Simulation summary

RbNaZnS2 in C2/c by HSEsol -> atomic volume 24.9 Å3/atom
LiW2BO8 in No. 3 by DFT (r2SCAN) -> atomic volume 11.9 Å3/atom
Ar2NaSbF6 in No. 225 by DFT-PBE -> atomic volume 18.8 Å3/atom
Ca2Rh2CuSi3 in Amm2 by DFT (r2SCAN) -> atomic volume 17.6 Å3/atom
perovskite CaMoO3 by r²SCAN+U -> atomic volume 12.0 Å3/atom [lab value: volume = 11.84 Å³/atom (diffraction)]
Na2BiSbSe4 in P2/m by r²SCAN+rVV10 -> atomic volume 25.9 Å3/atom
CuFe2CrS5 in No. 62 by DFT (r2SCAN) -> atomic volume 18.6 Å3/atom
TiMnH4 in No. 123 by DFT-PBEsol -> atomic volume 6.2 Å3/atom
CuZn2AlSe4 in No. 112 by r²SCAN+rVV10 -> atomic volume 21.9 Å3/atom
BaIn2Po4 in No. 66 by DFT (r2SCAN) -> atomic volume 41.5 Å3/atom
RbW3Te3 in No. 176, NM calculation by r²SCAN+rVV10 -> atomic volume 27.8 Å3/atom
Co3O5Cl in P31m by r²SCAN+rVV10 -> atomic volume 11.4 Å3/atom
LaPd5 in No. 191 by DFT (r2SCAN) -> atomic volume 18.4 Å3/atom [lab value: volume = 17.97 Å³/atom (diffraction)]
Sc5Al2Si in Cmcm by DFT-PBE -> atomic volume 21.2 Å3/atom
Sr2FeRhO6 in No. 12 by r²SCAN+U -> atomic volume 12.1 Å3/atom
ordered InSb0.25As0.75 in No. 215 by r²SCAN+rVV10 -> atomic volume 29.7 Å3/atom